According to HSE, Cs2(N3)I (I4/mmm) has a calculated VBM–CBM gap of 5.3 eV. At the GW (G0W0@r2SCAN) level, MgAl6SiAs8 (P-421m) (start: r²SCAN) shows a calculated VBM–CBM gap of 2.4 eV. At the r²SCAN level, SrZr4SbN2 (Cmcm) shows a calculated VBM–CBM gap of 0.0 eV. At the HSE level, KSbS2 (C2/c) shows a calculated VBM–CBM gap of 2.3 eV. In experiments on it, the band gap is 1.67 eV (polycrystal, 300 K, database entry flagged as not calculated).